Simulation summary

crystal & space group & case & theory & remark & result & measured \\
\hline
Zr2Sn2Te3Se5 & - & sheet & hybrid DFT (HSE06) & - & theoretical band gap 0.00 eV & - \\
ZrSnS₄ & - & two-dimensional (2D) nanosheet, on the lattice of ZrSnSe4 & hybrid DFT (HSE06) & - & theoretical band gap 1.24 eV & - \\
Ti₃Co₂Ni₂Si₅ & No. 25 & - & DFT (PBE) & - & density of electronic states g(E) within roughly 0.4 eV on either side of the Fermi level 0.397 states/eV per atom & - \\
ScNi2 & Fd-3m & - & DFT (PBEsol) & - & bulk modulus 159 GPa & - \\
Ru₄GeSi₃ & No. 6 & - & DFT (PBEsol) & - & mean Ru-site bond distance (CN = 10) 2.650 Å & - \\
BiVSi₂S₂ & No. 99 & on the lattice of ScVSi2S2 & revTPSS & - & density of electronic states g(E) within roughly 0.2 eV on either side of the Fermi level 0.520 states/eV per atom & - \\
ZrNb₂N₃ & No. 71 & -2% biaxial strain in the (001) plane & DFT (r2SCAN) & - & distance from Zr to its farthest first-shell neighbor 2.196 Å; strain perpendicular to the (001) plane 2.024 % & - \\
Pd4SiGe3 & P21/m & at 6 GPa & DFT (PBE) & - & density of electronic states g(E) within roughly 0.4 eV on either side of the Fermi level 0.272 states/eV per atom & - \\
Zn₂Ge₃Sn₃O₈ & No. 99 & - & r²SCAN+rVV10 & - & theoretical band gap 0.96 eV & - \\
Ca₂ZrTiO₆ & No. 38 & - & DFT (PBE) & doubtful & harmonic mean of the directional hole effective masses 1.691 mₑ & - \\
CsCl-type LaZn & No. 221 & - & PW91 & - & volume per atom 26.5 Å^3/atom & volume 26.37 Å³/atom (diffraction) \\
PrMnB₄ & No. 55 & - & DFT (PBE) & - & volume per atom 10.4 Å^3/atom & - \\
Cu₂O (cuprous oxide) & No. 224 & - & DFT (PBEsol) & - & a 4.249 Å; density ρ 6.196 g/cm³; average nearest-neighbor distance ⟨d_NN⟩ 1.840 Å; smallest first-neighbour distance of oxygen 1.840 Å; distance from O to its farthest first-shell neighbor 1.840 Å & a = 4.27 Å (cuprite, 299 K), density 6 g/cm³ (293 to 298 K) \\
HfSiC₂ & No. 156 & - & WC & - & theoretical band gap 0.99 eV & - \\
Co₂AlGa & No. 225 & - & PET-OMat-S (machine-learned potential) & - & polycrystalline longitudinal sound velocity 6.054 km/s; transverse wave speed c_T in a polycrystalline solid 3.217 km/s; Debye temperature from elastic constants 470.7 K & - \\
BaB₆ (barium hexaboride) & No. 221 & - & DFT (r2SCAN) & - & volume per atom 11.1 Å^3/atom & volume 11.11 Å³/atom (diffraction) \\
TiSi₂C₂Sn & No. 156 & - & DFT-LDA & - & net magnetic moment μ 0.00 μB/atom & - \\
Li5NCl2 & R-3m & - & DFT (PBEsol) & without LO-TO splitting & ω_max(Γ) 654 cm⁻¹ & - \\
rock-salt TaC & Fm-3m & - & DFT (PBEsol) & - & volume per atom 11.0 Å^3/atom & volume 11.04 Å³/atom (diffraction) \\
Ba₂CaMn₃O₆ & No. 69 & - & PBE+U & - & a 9.065 Å; lattice parameter b 11.93 Å; c lattice constant 14.62 Å & - \\
Zr₂PtS₃Se₃ & - & two-dimensional (2D) nanosheet & PBE0@PBE & - & electron affinity χ 4.21 eV & - \\
Ga₅AlP₆ & No. 156 & +1% uniaxial strain along [1-100], other dimensions held & DFT (PBE) & - & CBM effective mass 0.17 mₑ & - \\
Sn₂Si₂SO₇ & No. 8 & - & DFT (r2SCAN) & - & density ρ 4.746 g/cm³; average nearest-neighbor distance ⟨d_NN⟩ 1.731 Å; c lattice constant 6.153 Å; angle β between the conventional lattice vectors a and c 124.5 degrees; mean distance between the Sn site and its first-shell neighbors 2.284 Å & - \\
NiAs-type manganese antimonide & No. 194 & - & DFT (r2SCAN) & - & a 4.150 Å; c lattice constant 5.806 Å; density ρ 6.777 g/cm³; average nearest-neighbor distance ⟨d_NN⟩ 2.801 Å & a = 4.12, c = 5.78 Å (NiAs type, composition may deviate from nominal), density 6.86 g/cm³ (NiAs type) \\